Simulation summary

Q: What does DFT-PBEsol give for Cu3AlGa2O6 (C2/m)?
A: The modulus of rigidity (Hill average) is 68.81 GPa, the Young's modulus (Voigt–Reuss–Hill average) is 182.2 GPa, the Poisson's ratio (Hill) is 0.324, the longitudinal wave velocity of the polycrystalline aggregate is 6.668 km/s and the speed of sound (shear waves, polycrystal) is 3.405 km/s.

Task: estimate the AK13 result for In2PAs (I-42d).
Answer: hole eff. mass (directional harmonic avg.) 0.245 m_e

Q: What does vdW-DF2 give for In2O3 (#62)?
A: The volume is 14 Å^3/atom.
Measurements on In2O3 (R-3c) find a volume of 12.61 Å³/atom (diffraction).

Q: What does DFT-PBEsol give for In2GaAlSb2AsP (Cm) (remark: doubtful: the gap is so narrow that the bands may be inverted)?
A: The hole eff. mass (directional harmonic avg.) is 0.057 m_e.

Q: What does DFT-PBEsol give for OsRuFe2P8 (#12)?
A: The speed of sound (shear waves, polycrystal) is 4.854 km/s and the θD from elastic constants is 671.0 K.

Task: estimate the r2SCAN+SOC result for FeAg2Cu (#123).
Answer: theoretical VBM–CBM gap 0.0 eV

Q: What does DFT-PBEsol give for HgGa4P4Se (R3m) (-0.75% biaxial strain in the (0001) plane)?
A: The E_strain is 1.227 meV atom⁻¹ and the avg. in-plane stress (+ = tension) is -1.233 GPa.

Q: What does PET-OMat-S (machine-learned potential) give for ScPd2Cu (#123)?
A: The elastic constant C44 is 65.01 GPa, the Poisson's ratio (Hill) is 0.320, the longitudinal wave velocity of the polycrystalline aggregate is 4.931 km/s, the speed of sound (shear waves, polycrystal) is 2.538 km/s and the θD from elastic constants is 340.4 K.

Q: What does MACE-MPA-0 (machine-learned potential) give for Be2Zn2STe3 (P-4m2)?
A: The elastic constant C44 is 28.15 GPa, the Poisson's ratio (Hill) is 0.315, the longitudinal wave velocity of the polycrystalline aggregate is 4.232 km/s, the speed of sound (shear waves, polycrystal) is 2.201 km/s and the θD from elastic constants is 255.3 K.

Task: estimate the DFT-HSE06 result for InHCl2 (#166).
Answer: theoretical VBM–CBM gap 3.7 eV

Q: What does DFT-PBEsol give for BeSnSb2 (I-42d) (remark: without LO-TO splitting)?
A: The top zone-centre optical mode is 495 1/cm.

Task: estimate the DFT-PBEsol result for GaAl3As4 (Pmm2).
Answer: mean electronic dielectric constant ε∞ 10.39 and long-wavelength refractive index n∞ averaged over polarisation directions 3.224
Experiment gives Al0.75Ga0.25As (alloy, F-43m) a refractive index of 3.027 (film, at 1550 nm, m-line grating coupling).

Q: What does DFT-r2SCAN give for Ta2VFe2Co (#12) (remark: doubtful)?
A: The volume is 14 Å^3/atom.

Task: estimate the SevenNet-l3i5 (machine-learned potential) result for BaPtTe6 (#2).
Answer: minimum optical phonon frequency ω_min at the Γ point (imaginary modes negative) 17.58 1/cm

Task: estimate the DFT-PBEsol result for CdMg4S4Se (#119) (-1.5% (110) biaxial strain) (remark: without LO-TO splitting).
Answer: top zone-centre optical mode 391 1/cm

Task: estimate the DFT-HSE06 result for Heusler MnCo2Si (#225) (+1.5% (110) biaxial strain) (remark: without LO-TO splitting).
Answer: top zone-centre optical mode 323 1/cm